Q: What does DFT-PBE give for L12 NbRu3 in Pm-3m?
A: The net magnetization is 0.00 μ_B/atom.

Experiment gives PbSe (Fm-3m) a volume of 28.67 Å³/atom (298 K, diffraction).
Q: What does r2SCAN+rVV10 give for PbSe in Cmcm?
A: The average volume per atom is 28.4 Å^3/atom.

Q: What does hybrid DFT (HSE06) give for monoclinic Li5TiN3 in C2/m?
A: The calculated energy band gap is 2.74 eV.

Q: What does hybrid DFT (HSE06) give for rhombohedral LaAgO2 in R-3m?
A: The calculated energy band gap is 4.23 eV.

Q: What does DFT (r2SCAN) give for monoclinic TlVO3·H2O in P21?
A: The average volume per atom is 14.2 Å^3/atom.

Task: estimate the DFT (r2SCAN) result for monoclinic potassium orthosilicate in C2/c.
Answer: net magnetization 0.00 μ_B/atom

Task: estimate the VASP (PBE) result for the cation-first In2PAs/Al3GaSb4 interface with Al3GaSb4 under −1.35% strain (remark: positive if it keeps its carrier in the second material).
Answer: offset between the valence band maxima 0.430 eV and conduction band edge offset -0.712 eV

Q: What does r2SCAN+rVV10 give for cubic La(CN)3 in Fm-3m?
A: The average volume per atom is 37.4 Å^3/atom.

Task: estimate the DFT-PBEsol result for tetragonal TbW2Si2C in P4/mmm.
Answer: average volume per atom 15.4 Å^3/atom

Q: What does DFT (r2SCAN) give for the (211) surface of NaCl-type vanadium monohydride?
A: The E_vac − EF is 3.90 eV.

Task: estimate the VASP (PBEsol with hybrid band edges) result for B-doped Si (10^19.4 cm⁻³) grown at 900 °C (remark: an upper limit).
Answer: base-10 logarithm of the compensating charge per cubic centimeter 12

Task: estimate the DFT (r2SCAN) result for RbPd2Ge2 in I4/mmm.
Answer: net magnetization 0.00 μ_B/atom

Q: What does DFT-PBEsol give for the Y3Si5/Si interface with 1/3 ML Sn in plane 1 and a doping concentration of 2.5 × 10²⁰ cm⁻³?
A: The separation work is 2.80 J m⁻².

Q: What does DFT (r2SCAN) give for the (101) surface of BaAg in Pnma?
A: The r2SCAN activation energy for NH3 dissociation from the gas phase is 0.20 eV, the r²SCAN barrier height ΔE‡ for dissociating adsorbed NH3 is 0.84 eV, the energy of the NH3 dissociation transition state with the r2SCAN functional is 0.20 eV, the r2SCAN molecular adsorption energy of NH3 is -0.64 eV and the dissociative chemisorption energy of NH3 with fragments on neighbouring sites at the r²SCAN level is -1.37 eV.

Q: What does Tsu-Esaki tunnelling with the PBEsol/HSE06 barrier and PBEsol band mass give for the TiN gate on the HfO2/SiO2 dielectric bilayer (2.57 nm/0.4 nm) with 3 O-plane and 4 contact-plane sites unoccupied and a cap plane containing 2 aluminum and 1 zirconium atoms?
A: The log₁₀(J_gate) is -13.2 A/cm².

Q: What does r2SCAN+rVV10 give for monoclinic TlSnCl5 in C2/m?
A: The net magnetization is 0.00 μ_B/atom.

Task: estimate the DFT code (PBE) result for Ti on nitride planes Al·Al·Ga·Al·Ga·Al·Al·Al on GaN at −2.1% strain, In in channel plane 2 (remark: planes in order from the GaN).
Answer: sheet density 12.6 10¹²/cm², average potential barrier height 1.32 eV, depth of the confined electron gas 3.72 Å and subband spacing 1.01 eV

Task: estimate the HSE (25% exact exchange in Si, 33% in Ge) result for Ga-doped Si (10^19.7 cm⁻³) grown at 1200 °C.
Answer: acceptor depth 0.0513 eV

Task: estimate the optB88-vdW result for 2H-SnS2 in P-3m1.
Answer: sliding barrier ΔE_slide 2.12 meV/Å² and sliding energy barrier (higher value if there are two interlayer gaps) 2.12 meV/Å²

Q: What does r2SCAN+rVV10 give for RuH in Fm-3m?
A: The average volume per atom is 7.8 Å^3/atom.

Task: estimate the a calculation of Ce³⁺'s light (PBEsol ΔSCF and a learned potential's force constants) result for triclinic Ca2(PF6)2ClF in P-1.
Answer: bandwidth of each component of the Ce³⁺ emission doublet at 300 K 151 meV

Q: What does DFT (r2SCAN) give for the (100) surface of cubic LuRu3C in Pm-3m?
A: The specific surface energy is 2.43 J m⁻².

Task: estimate the DFT-PBE result for MnPtBi in F-43m.
Answer: average volume per atom 22.0 Å^3/atom

Task: estimate the r2SCAN+U ΔSCF, scaled to measurement result for cubic KLiSiF6 in F-43m.
Answer: first 4f–5d transition energy of divalent europium in absorption 4.03 eV and energy of the radiative 5d → 4f transition of divalent europium 3.59 eV

Q: What does r2SCAN+D4 give for orthorhombic germanium selenide in Cmc21?
A: The sliding barrier ΔE_slide is 4.69 meV/Å².

Q: What does our DFT code (PBEsol) give for Si: silicon with 2 O and 1 H added, in charge state −1, structure c03d08?
A: The ΔE vs. initial structure is -0.76 eV.

Task: estimate the hybrid DFT (HSE06) result for monoclinic K3ScBr6 in P21/c.
Answer: calculated min. direct gap 4.86 eV, theoretical density 3.02 g/cm^3 and energy above the convex hull of competing phases -18 meV/atom

Task: estimate the DFT (LDA) result for tetragonal LaNiGe3 in I4mm.
Answer: average volume per atom 17.8 Å^3/atom

Task: estimate the DFT (r2SCAN) result for hexagonal Ti4Cd5N3 in P63/mmc.
Answer: equilibrium crystal shape (ECS) elongation 1, flatness of the Wulff polyhedron 3.38, Wulff area ratio A_{hkl}/A_total for the dominant form 65 %, average surface energy of the equilibrium crystal shape 0.77 J m⁻² and formation energy of a 5-nanometer particle -0.900 eV atom⁻¹

Task: estimate the DFT (r2SCAN) result for the (001) surface of tetragonal CeBe2N2 in I4/mmm.
Answer: E_vac − EF 3.29 eV

Q: What does HSE (33% exact exchange) defect energies in mass action give for GaAs–GaP alloy (50% GaP) doped with Be to 10^17.1 cm⁻³, grown at 480 °C, anion share 0.6 and a hydrogen partial pressure of 10^−3.5 bar, with a post-growth anneal at 350 °C?
A: The log10 of the p-type carrier density in 1/cm³ is 17.08 and the chemical-potential supersaturation is -0.318 eV.

Task: estimate the DFT (r2SCAN) result for the (10-11) surface of rhombohedral Ni3B12S8 in R-3m (NSP calculation) (remark: may be polar).
Answer: specific surface energy 0.82 J m⁻²